Simulation summary

compound & symmetry & system & functional & remark & electron affinity [eV] & measured \\
\hline
In2SeS & #160 & 2D slab, N = 4 layers & PBE+D3(BJ) & doubtful & 4.58 & - \\
Ti3HfN4Cl4 & #35 & 2D slab, number of layers: 1 & LDA & doubtful & 5.84 & - \\
Ga6Te3SeS2 & - & neutral Te antisite on the S site in a sheet, calculated in a cell of 36 atoms & rev-vdW-DF2 & doubtful & 4.34 & - \\
ZrO2 & P42/nmc & (100) surface, 12.7 Å film & LDA & - & 2.68 & ZrO2 (phase not stated): electron affinity = 2.4 eV \\
GaSc2N3(10-10) & #164 & 8.1 Å thick & PBEsol & - & 3.46 & - \\
TlMoCs2F6(110) & #225 & 10.1 Å thick & PBE & - & 2.36 & - \\
layered hexagonal AlN(10-10) & - & 11.5 Å thick & HSE06@PBE & - & 2.60 & AlN (phase not stated): electron affinity = 1.9 eV (clean surface, approximate) \\
3R-GaSe & - & 2D slab, N = 2 layers & PBE+D3(BJ) & - & 3.99 & GaSe (phase not stated): electron affinity = 3.35 eV \\
2H-SiC & P63mc & (11-20) surface, 9.2 Å film, hydrogen-capped & r2SCAN+D4 & - & 2.01 & - \\
zinc-blende AlAs & F-43m & (110) surface, 6.0 Å film & PBEsol & - & 5.05 & AlAs (zincblende, F-43m): electron affinity = 3.5 eV (298 K) \\
GaBAs2(11-20) & #160 & 3.7 Å thick & LDA & - & 4.15 & - \\
hexagonal LaCl3(0001) & - & 8.7 Å thick & r2SCAN & - & 3.13 & - \\
TaScO4(010) & #15 & 16.2 Å thick & HSE03 & - & 2.62 & - \\
SnO2 & - & (001) slab, roughly 8 Å in thickness, outermost Sn sites occupied by Si & PBEsol & - & 7.11 & - \\
gamma-AlLiO2(001) & - & 4.7 Å thick & PBEsol & - & 2.60 & - \\
La3LuO6 & P3m1 & (11-20) surface, 5.8 Å film & PBE & - & 1.38 & - \\
Zn2HgSe3(100) & #44 & 6.1 Å thick & HSE06@PBE & - & 3.83 & - \\
Mg3P2(111) & #224 & 3.5 Å thick & r2SCAN & - & 2.62 & - \\
AlSc2N3(10-10) & #164 & 8.1 Å thick & PBEsol & - & 3.21 & - \\
PtZrSe4 & - & 2D slab & PBE & - & 4.79 & - \\
InBP2(11-20) & #160 & 5.5 Å thick & PBE & - & 4.12 & - \\
HfZrO4 & P21/m & (010) surface, 7.2 Å film & HSE06@PBE & - & 1.72 & - \\
Pt2SnS2Te4 & - & 2D slab & LAK & - & 4.19 & - \\
2H-MoTe2 & - & 2D slab, number of layers: 1 & HSE06@PBE & - & 3.32 & MoTe2 (P63/mmc): electron affinity = 4.14 eV (film, 5.6 nm, UPS valence edge combined with the Tauc gap) \\